[rev-vdW-DF2] monoclinic CrAsSe4 (space group P2/m): lattice constant a = 5.487 Å, lattice parameter b = 3.590 Å, unit-cell parameter c = 6.491 Å, density = 5.752 g/cm^3, average nearest-neighbour interatomic distance = 2.492 Å, lattice parameter β (conventional cell) = 91.55 degrees
[GGA-PBE] rhombohedral GeSb2Te4: lattice constant a = 4.322 Å, unit-cell parameter c = 39.40 Å, density = 6.461 g/cm^3, average nearest-neighbour interatomic distance = 3.021 Å, shortest interatomic distance d_min = 2.987 Å; vs experimental value: a = 4.252, c = 41.13 Å (21-layer polytype, powder, X-ray diffraction), density = 6.467 g/cm³ (stable, layered, calculated from lattice parameters)
[r²SCAN] W2MoS6, sheet: lattice constant a = 3.183 Å, lattice parameter b = 16.54 Å, height difference Δz between the highest and lowest atoms = 3.115 Å
[GGA-PBEsol] orthorhombic ordered W0.5Mo0.5O3 (space group Pmm2): lattice constant a = 3.770 Å, lattice parameter b = 7.498 Å, unit-cell parameter c = 3.945 Å, density = 5.596 g/cm^3, average nearest-neighbour interatomic distance = 1.820 Å, avg. distance from Mo to its 5 NNs = 1.860 Å
[GGA-PBE] orthorhombic Ba2AlSb (space group Amm2): lattice constant a = 4.573 Å, lattice parameter b = 5.246 Å, unit-cell parameter c = 12.64 Å
[GGA-PBEsol] Bi2Sb4Se2Te7 (space group Cm): lattice constant a = 22.10 Å, lattice parameter b = 4.249 Å, unit-cell parameter c = 10.22 Å, lattice parameter β (conventional cell) = 103.8 degrees
[GGA-PBEsol] Ge6SiC (space group P3m1), Ga substituting for Ge (site 3 of 6), 1 in 24: lattice constant a = 3.787 Å, unit-cell parameter c = 12.62 Å, average nearest-neighbor distance at the 4-coordinate dopant site = 2.375 Å, volume change per atom = -0.284 %
[GGA-PBE] orthorhombic CuHgSBr (space group Pmma): lattice constant a = 10.12 Å, lattice parameter b = 4.118 Å, unit-cell parameter c = 9.644 Å; vs experimental value: a = 10.009, b = 4.138, c = 9.184 Å (diffraction, on the paper's own axes)
[GGA-PBE] tetragonal TiPtSi (space group I-4m2), substitutional tantalum impurity at the titanium site (Ta_Ti), -0.8% biaxial strain in the (001) plane (indexed on the ordered cell), 12.5% Ta doping: lattice constant a = 4.138 Å, unit-cell parameter c = 5.985 Å, average nearest-neighbor distance at the 4-coordinate dopant site = 2.559 Å, volume change per atom = 0.575 %
[GGA-PBEsol] trigonal SiGe2 (space group P3m1), substitutional gallium impurity at the silicon site (Ga_Si) (next to 4 Si), 25% Ga doping: lattice constant a = 3.971 Å, unit-cell parameter c = 19.64 Å, average nearest-neighbor distance at the 4-coordinate dopant site = 2.446 Å, volume change per atom = 1.812 %
[GGA-PBE] MgO (space group R-3m), Cl substituting for O, under -2.4% of biaxial strain in the (111) plane, 1 in 16: lattice constant a = 2.931 Å, unit-cell parameter c = 7.699 Å, average nearest-neighbor distance at the 6-coordinate dopant site = 2.315 Å, volume change per atom = 3.832 %
[PBE+D3(BJ)] TiSnSe4 (space group P-3m1), Zr substituting for Ti, 1 in 4: lattice constant a = 3.710 Å, unit-cell parameter c = 11.90 Å, average nearest-neighbor distance at the 6-coordinate dopant site = 2.684 Å, volume change per atom = 1.988 %